HSE06 gives β-MnO₂ (space group P4₂/mnm) a largest local magnetic moment (spin contribution) of 2.515 μ_B. When MnO2 (P42/mnm) is measured, the ordered moment is 2.34 μB (rutile, for Mn, neutron scattering).